DFT results

Crystal; Space group; System; Theory; Remark; Result; experimental value
(001) C49 TiSi2 surface; Cmcm; d_slab = 8.8 Å; DFT-r2SCAN; doubtful: it includes the strain energy of another functional's geometry; E_surf 1.7 J/m2; -
(100) NbTiO4 surface; I-4m2; d_slab = 5.9 Å; BLYP; -; total magnetic moment per atom 0.0 μB/atom; -
Y2Al4InGaN8; C2/m; -; DFT (LDA); -; harmonic mean of the directional hole effective masses 0.507 m0; -
(100) Si3C2Ge surface; I-4m2; d_slab = 9.8 Å; DFT-r2SCAN; -; electron work function 4.6 eV; -
(10-10) Ti3CN2 surface; P-3m1; d_slab = 7.9 Å; DFT-PBE; -; E_surf 2.9 J/m2; -
(11-20) SnPbSSe surface; R3m; d_slab = 12.6 Å; DFT-HSE06; -; ionization energy 5.0 eV; -
(001) CoIrSi2 surface; P2_1; d_slab = 13.9 Å; DFT-PBE; -; electron work function 4.6 eV; -
Ni5CoFeMn; P4/mmm; point defect Zn_Mn, sublattice concentration 1/4; DFT-PBEsol; -; "lattice parameter a 3.487 angstrom; unit cell dimension c 7.039 angstrom; ⟨dNN⟩ (dopant site, 12-fold coordination) 2.495 angstrom; volumetric strain based on volume per atom -0.036 %"; -
(010) AlGa3P3As surface; Cm; d_slab = 5.9 Å; PET-OMAD-S (machine-learned potential); -; E_surf 0.9 J/m2; -
HfSiO4; I4_1md; -; MACE-MPA-0 (machine-learned potential); -; V/N 10 Å³/atom; HfSiO4 (I41/amd): volume 10.73 Å³/atom (diffraction)
FeRu2Si; Fm-3m; point defect Co_Ru, sublattice concentration 1/16; DFT-PBE; -; "lattice parameter a 5.891 angstrom; ⟨dNN⟩ (dopant site, 8-fold coordination) 2.521 angstrom; volumetric strain based on volume per atom -0.666 %"; -
NiK2As2; C2/c; point defect Pd_Ni, sublattice concentration 1/6; DFT-PBEsol; -; computed HOMO-LUMO energy gap ΔEHL 0.096 eV; -
SnC; P63mc; neutral Sn vacancy (site 1 of 2), under +0.8% of biaxial strain in the (0001) plane, 32-atom cell, Sn-rich; r2SCAN+D3(BJ); doubtful: it includes the strain energy of another functional's geometry; energy of formation 6.2 eV; -
Sn2Si3C2Ge3; Cm; -; PET-OMat-S (machine-learned potential); -; Debye characteristic temperature from elastic data 399.0 K; -
GaTh2; I4/mcm; neutral point defect V_Th, 24-atom simulation cell; r2SCAN+D3(BJ)-ATM+SOC; -; average DOS within approximately ±0.4 eV of the Fermi level 1.058 states/eV per atom; -
SnGeF4; P2_1; atomically thin sheet, 2-layer stack; DFT (LDA); -; ionization energy 6.6 eV; -
SO6I2; C2/c; sheet, 1 layer; DFT (LDA); -; energy of cleavage 0.3 J/m2; -
(0001) hcp Cu surface; -; d_slab = 8.3 Å; DFT (LDA); -; E_surf 2.2 J/m2; Cu (Fm-3m): mean surface energy 1.65 J/m²
ScMgB4; Immm; -; DFT-PBE; -; mean bond length at the Sc site for 12-fold coordination 2.515 angstrom; -
TiHfNi2O6; R3; -; DFT-r2SCAN; -; V/N 11 Å³/atom; -
(100) AlIn2As2Sb surface; Imm2; d_slab = 6.5 Å; DFT-PBE; -; ionization energy 4.9 eV; -
Ni4Mn4Co4Cu3Fe; I4mm; -; PET-OMat-S (machine-learned potential); -; formation energy 0.0 eV per atom; -
Bi2Te3; R-3m; atomically thin sheet, 3-layer stack; r2SCAN+D3(BJ); -; CBM depth below vacuum 4.3 eV; Bi2Te3 (R-3m): electron affinity 5.2 eV
PbBr2; -; point defect Sb_Pb in a sheet, doped with 25% antimony; DFT-PBEsol; -; "net μ_spin per cell 1 μ_B; largest local magnetic moment (spin contribution) 0.325 μ_B"; -
Zr3TiSSe7; P3m1; neutral point defect V_Zr (site 2 of 3), 36-atom simulation cell, with respect to the elemental phases; DFT-r2SCAN; doubtful: it includes the strain energy of another functional's geometry; energy of formation 8.0 eV; -
α-Zr; P6_3/mmc; neutral point defect V_Zr, 36-atom simulation cell, with respect to the elemental phases; MEAM (force field); -; energy of formation 2.1 eV; Zr (β (bcc), Im-3m): vacancy formation energy 1.75 eV
SnTaTe4; P2/m; atomically thin sheet, 2-layer stack; DFT-PBEsol; -; computed bandgap 0.0 eV; -
InAlN2; R-3m; neutral point defect In_Al, 28-atom simulation cell; DFT-PBEsol; -; "computed largest gap near EF 1.871 eV; computed HOMO-LUMO energy gap ΔEHL 1.871 eV"; Al0.5In0.5N (alloy, wurtzite, P63mc): optical gap 2.56 eV (film, sputtered on sapphire, degenerate n-type 10^20-10^21 cm-3, Burstein-Moss shifted)
TiGeO4; Cmmm; neutral point defect V_Ge, 24-atom simulation cell; DFT-PBEsol; -; "computed largest gap near EF 1.562 eV; computed HOMO-LUMO energy gap ΔEHL 0.106 eV"; -
AlSc4N5; I4/mmm; -; DFT-PBE; -; "lattice parameter a 3.159 angstrom; unit cell dimension c 22.11 angstrom; calculated density 4.169 g cm⁻³; mean nearest-neighbor separation 2.150 angstrom; closest atom–atom distance 2.075 angstrom"; -
(11-20) CdSnTe2 surface; R-3m; d_slab = 8.9 Å; optB86b-vdW; -; computed bandgap 0.3 eV; -
W3Mo; Cmmm; (010) surface, 6.7 Å film; DFT-PBEsol; -; computed bandgap 0.0 eV; -